DFT results

* Gd3Ga5O12 (Ia-3d): LDA B_0 182 GPa; vs experiment: bulk modulus 172 GPa (garnet, single crystal, 298 K, from single-crystal stiffnesses)
* calcium magnesium orthosilicate olivine: rVV10 E_form -3.13 eV atom⁻¹; vs experiment: formation enthalpy -2262.7 kJ/mol, or -3.3502 eV/atom (monticellite, 298.15 K)
* α-beryllium dihydride (Ibam, No. 72): SCAN elastic stiffness constant C33 94.7 GPa, elastic stiffness constant C44 33.6 GPa, elastic stiffness constant C66 25.2 GPa
* beta-K3AlF6 (I4/m): r2SCAN+D4 E_form -3.45 eV atom⁻¹; vs experiment: K3AlF6 (I41/a): formation enthalpy -3330 kJ/mol (298 K, thermochemical tables)